[DFT (PBEsol)] stannite Cu2ZnGeS4 (I-42m): minimum optical phonon frequency ω_min at the Γ point (imaginary modes negative) = 80.14 cm^-1
[rSCAN] Ge1 Zr1 (P6_3/mmc): volume per atom = 20 Å3/atom
[r2SCAN+D4] Ba1 O1 S1 Zn1 (P6_3mc): volume per atom = 21 Å3/atom; vs lab value: Ba1 O1 S1 Zn1 (Cmcm): volume 19.47 Å³/atom (240 K, diffraction)
[HISS] Hf6 N2 O1 (P-31m): volume per atom = 15 Å3/atom
[DFT (PBEsol)] Mg2GeO4 (Imma), at 16 GPa: minimum optical phonon frequency ω_min at the Γ point (imaginary modes negative) = 157.3 cm^-1, average high-frequency dielectric constant = 3.373, mean long-wavelength refractive index = 1.837; vs lab value: Mg2GeO4 (spinel, Fd-3m) at ambient pressure: refractive index 1.768 (at 589 nm)
[PET-OMat-S (machine-learned potential)] Cu1 Na2 Nb1 S4 (I-42m): ΔEf = -0.9 eV per atom
[DD-RSH-CAM] Br1 Cl1 I1 Rb3 (Imm2): calculated bandgap = 7.0 eV
[r2SCAN meta-GGA] Br6 Pb1 Rb1 Sb1 (P312): calculated bandgap = 3.0 eV
[PET-OMat-S (machine-learned potential)] Cs4SSe (P4/mmm): volume per atom = 49 Å3/atom
[PET-OMat-S (machine-learned potential)] Ag2 Al1 Pd2 (I4/mmm), shear strain of +1.5% between the [100] and [001] directions: minimum optical phonon frequency ω_min at the Γ point (imaginary modes negative) = 78.71 cm^-1
[HISS] Be4 Hg1 Se2 Te3 (R3m): calculated bandgap = 1.1 eV
[DFT (PBEsol)] V2MoMn (F-43m): minimum optical phonon frequency ω_min at the Γ point (imaginary modes negative) = 256.5 cm^-1
[r2SCAN meta-GGA] Hf2 Si1 (I4/mcm), biaxial ε∥ = +1.2%, (001) plane: relative change in the (001) interplanar spacing = -0.598 %
[r2SCAN meta-GGA] As2 La3 Sb1 (Immm): length of lattice vector a = 4.456 Å, cell length b = 6.343 Å, unit cell dimension c = 13.43 Å, ρ = 6.023 g/cm3, average nearest-neighbor distance = 3.109 Å, average nearest-neighbor distance around As (CN = 6) = 3.135 Å
[HSE06 hybrid DFT] Cd1 Cu2 S3 Si1 Te1 (Cm): ρ = 4.756 g/cm3, average nearest-neighbor distance = 2.290 Å, length of lattice vector a = 8.041 Å, cell length b = 7.940 Å, unit cell dimension c = 6.617 Å, β angle of the conventional unit cell = 125.7 degrees
[HSE06 hybrid DFT] Ag1 Al6 Cu1 (P4/mmm): DOS within ~0.2 eV of EF = 0.286 states/eV per atom